DFT results

formula; space group; case; functional; result; experiment
tetragonal Li2PbNAs; P4/mmm; -; DFT (PBE); "lattice constant a 4.166 Å; c-axis length 4.733 Å; ρ_calc 6.267 g/cm3; avg. NN distance r_NN 2.312 Å"; -
Ru3Fe3S8; R-3m; -; DFT (PBE); "lattice constant a 6.870 Å; c-axis length 16.60 Å; ρ_calc 5.340 g/cm3; avg. NN distance r_NN 2.229 Å"; -
trigonal Ge2SbAlTe5; P3m1; at 6 GPa; rVV10; "lattice constant a 4.115 Å; c-axis length 16.36 Å; ρ_calc 6.448 g/cm3; avg. NN distance r_NN 2.868 Å; shortest Al nearest-neighbour distance 2.769 Å; longest Al bond length in the first coordination shell 2.889 Å"; -
hexagonal Pd2Ge; P63/mmc; at 6 GPa; DFT (PBE); "lattice constant a 4.286 Å; c-axis length 5.573 Å; ρ_calc 10.69 g/cm3; avg. NN distance r_NN 2.579 Å; shortest Pd nearest-neighbour distance 2.475 Å; longest Pd bond length in the first coordination shell 2.840 Å"; Pd2Ge (Fe2P type, P-62m) at ambient pressure: density 10.69 g/cm³ (X-ray density)
WMo3Te8; Imm2; -1.2% uniaxial strain along [010]; rev-vdW-DF2; "lattice constant a 3.539 Å; b-axis lattice constant 27.80 Å; c-axis length 6.129 Å; ρ_calc 8.221 g/cm3; avg. NN distance r_NN 2.731 Å; shortest W nearest-neighbour distance 2.732 Å"; -
tetragonal HfAgGa2; P4/mmm; -1.5% biaxial strain in the (001) plane; r2SCAN meta-GGA; "lattice constant a 4.113 Å; c-axis length 3.974 Å; ρ_calc 10.52 g/cm3; avg. NN distance r_NN 2.860 Å; shortest Hf nearest-neighbour distance 2.860 Å; longest Hf bond length in the first coordination shell 2.908 Å"; -
Ga2AlAs3; I-4m2; -; r2SCAN meta-GGA; "lattice constant a 4.012 Å; c-axis length 16.99 Å; ρ_calc 4.748 g/cm3; avg. NN distance r_NN 2.454 Å"; -
orthorhombic MnFe7B4; Cmm2; -; DFT (PBEsol); "lattice constant a 4.134 Å; b-axis lattice constant 7.083 Å; c-axis length 7.044 Å; ρ_calc 7.875 g/cm3; avg. NN distance r_NN 2.111 Å; shortest Mn nearest-neighbour distance 2.140 Å"; -
wurtzite InN; P63mc; -; DFT (PBE); "lattice constant a 3.573 Å; c-axis length 5.777 Å; ρ_calc 6.699 g/cm3; avg. NN distance r_NN 2.179 Å; closest interatomic contact involving indium 2.179 Å"; a = 3.548 Å (wurtzite, 298 K), density 6.89 g/cm³ (298 K, Archimedean displacement)
fluorite-type NiSi2; -; -; DFT (PBE); "lattice constant a 5.444 Å; ρ_calc 4.729 g/cm3; avg. NN distance r_NN 2.357 Å; closest interatomic contact involving nickel 2.357 Å"; a = 5.395 Å (fluorite), density 4.803 g/cm³ (cubic)
cubic ordered InAs0.25P0.75; P-43m; -; DFT (PBE); "lattice constant a 6.013 Å; ρ_calc 4.789 g/cm3; avg. NN distance r_NN 2.597 Å"; -
tetragonal Lu2ScAlO6; I4/m; -; r2SCAN meta-GGA; "lattice constant a 5.369 Å; c-axis length 7.602 Å; ρ_calc 7.847 g/cm3; avg. NN distance r_NN 1.967 Å; shortest O nearest-neighbour distance 1.813 Å; longest O bond length in the first coordination shell 2.311 Å"; -
orthorhombic Cs2MnTe2; Ibam; -; r2SCAN meta-GGA; "lattice constant a 7.997 Å; b-axis lattice constant 15.43 Å; c-axis length 7.269 Å; ρ_calc 4.265 g/cm3; avg. NN distance r_NN 3.225 Å; shortest Mn nearest-neighbour distance 2.784 Å"; a = 7.963, b = 15.198, c = 7.139 Å (diffraction, on the paper's own axes)
orthorhombic ordered Cd0.8Hg0.2S; Imm2; +3% biaxial strain in the (001) plane; DFT (PBEsol); "lattice constant a 4.253 Å; b-axis lattice constant 21.24 Å; c-axis length 5.560 Å; ρ_calc 5.358 g/cm3; avg. NN distance r_NN 2.537 Å; shortest S nearest-neighbour distance 2.534 Å"; unstrained Cd0.8Hg0.2S (phase not stated): density 5.492 g/cm³ (orthorhombic, X-ray density from lattice parameters)
trigonal InBNP; P3m1; at 8 GPa; DFT (PBEsol); "lattice constant a 3.273 Å; c-axis length 5.604 Å; ρ_calc 5.448 g/cm3; avg. NN distance r_NN 1.791 Å; shortest N nearest-neighbour distance 1.522 Å; longest N bond length in the first coordination shell 1.522 Å"; -
orthorhombic LiGdO2; Pnma; -; PBE+U; "lattice constant a 11.45 Å; b-axis lattice constant 3.459 Å; c-axis length 5.355 Å"; a = 11.34, b = 3.448, c = 5.326 Å (diffraction, on the paper's own axes)